Simulation summary

With GGA-PBEsol, we obtain for LaYS3 (lanthanum yttrium sulfide) (P3m1) a calculated min. direct gap of 2.042 eV. In the lab, LaYS3 (P21/m) shows a band gap of 2.0 eV (at an unstated temperature).
Calculations on HfSnS4 (hafnium tin sulfide) (Cmmm) (-1.5% biaxial strain in the (001) plane) with GGA-PBEsol yield a d_max from S to its first coordination shell of 2.600 angstrom and an ε⊥ (normal to the (001) plane) of 1.330 %.
With GGA-PBE, we obtain for Li4CTe6O (P-62m) a formation energy from the elements of -0.25 eV atom⁻¹.
With PET-OMAD-S (machine-learned potential), we obtain for ZrTiO4 (Cmmm) (remark: without LO-TO splitting) a highest Γ-point phonon frequency of 772 cm⁻¹. As measured, ZrTiO4 (zirconium titanate, Zr/Ti disordered, Pbcn) has a highest zone-centre phonon of 790 cm⁻¹ (powder, Raman spectroscopy).
With DFT-LDA, we obtain for ZrS2 (zirconium sulfide) (P-3m1) (-1.5% biaxial strain in the (0001) plane, other dimensions held) a harmonic average of the effective mass of holes over crystal directions of 0.528 mₑ.
Calculations on a freestanding sheet of BiSbSe3 with DFT-LDA (remark: doubtful: it includes the strain energy of another functional's geometry) yield a formation energy from the elements of -0.23 eV atom⁻¹.
With RPBE, we obtain for LiAg2 intermetallic (P-62m) (-1.2% uniaxial strain along [1-100]) a mean atomic volume of 17.1 Å³ per atom.
Calculations on SnSi2O6 (C2) with GGA-PBE yield an average nearest-neighbor distance at the 4-coordinate Sn site of 1.952 angstrom.
Calculations on TiS (Fm-3m) with GFN1-xTB (tight binding) yield a mean atomic volume of 16.6 Å³ per atom. In the lab, TiS (R-3m) shows a volume of 14.86 Å³/atom (diffraction).
With GGA-PBEsol, we obtain for SrGaGeH (P3m1) a calculated min. direct gap of 0.415 eV.
Calculations on In2GaAs3 (Imm2) with GGA-PBEsol yield a formation energy from the elements of -0.22 eV atom⁻¹.
With GW (G0W0 from PBE), we obtain for ordered W0.5Mo0.5S0.5Te1.5 (P3m1) a calculated E_gap of 0.69 eV.
Calculations on InTe (Fm-3m) (+1% biaxial strain in the (001) plane, other dimensions held) with r²SCAN (remark: without LO-TO splitting) yield a highest Γ-point phonon frequency of 84 cm⁻¹.
With GGA-PBEsol, we obtain for YMg3Si2 (P6/mmm) (at 0.5 GPa) a density of states within about 0.2 eV of the Fermi energy of 0.457 states/eV per atom.
With HSE, we obtain for AlPS4 (P-42c) a calculated min. direct gap of 3.938 eV.
With r²SCAN, we obtain for ordered Sn0.25Si0.75O2 (P3m1) a formation energy from the elements of -2.55 eV atom⁻¹.
With EAM (force field), we obtain for TiW intermetallic (Pm-3m) (+1% biaxial strain in the (001) plane, other dimensions held) (remark: without LO-TO splitting) a highest Γ-point phonon frequency of 243 cm⁻¹.
Calculations on Ag11CuSn4 intermetallic (Pm) (-3% biaxial strain in the (001) plane) with GGA-PBE yield a length of lattice vector a of 5.061 angstrom, a lattice parameter b of 4.651 angstrom, a c-axis lattice parameter of 12.77 angstrom, a mass density of 9.525 g/cm3, a mean distance to the closest neighbouring atom of 2.899 angstrom and a d_min(Ag–first shell) of 2.847 angstrom.
Calculations on alpha-Zn3P2 (-3% uniaxial strain along [110]) with DFT-LDA (remark: doubtful: the gap is so narrow that the bands may be crossed or inverted) yield a calculated min. direct gap of 0.090 eV. When unstrained Zn3P2 (P42/nmc) is measured, the band gap is 1.5 eV (300 K, direct).
With vdW-DF-C09, we obtain for Mo3Co intermetallic (P4/mmm) (on the lattice of Fe3Co) a density of states within about 0.2 eV of the Fermi energy of 1.175 states/eV per atom, a mean magnitude of the group velocity on the Fermi surface of 3.853 10⁵ m/s, a spin polarization near EF of -6.96 % and a largest atomic spin magnetic moment of 0.470 Bohr magnetons.
Calculations on Mn6ZnSnC2 (P4/mmm) (+3.6% uniaxial strain along [100]) with PW91 yield a magnetic moment per atom of 0.85 μB/atom. Experimentally, unstrained MnSn0.166667Zn0.166667C0.333333 (alloy, Pm-3m) has a saturation moment per atom of 0.192 μB (1.8 K, isothermal magnetization M(H)).
With r2SCAN+D3(BJ), we obtain for MgCd2SnO4 (magnesium cadmium tin oxide) (Amm2) (+2% uniaxial strain along [010], other dimensions held) an effective mass of electrons of 0.41 mₑ.
With PET-OMat-S (machine-learned potential), we obtain for wurtzite InSb (+2.4% uniaxial strain along [11-20]) a mean atomic volume of 36.9 Å³ per atom. When unstrained InSb (F-43m) is measured, the volume is 34.12 Å³/atom (diffraction).
With HSEsol, we obtain for rock-salt ZnO (Fm-3m) a calculated E_gap of 2.58 eV. Experimentally, ZnO (phase not stated) has a band gap of 3.35 eV (bulk, listed as optical band gap).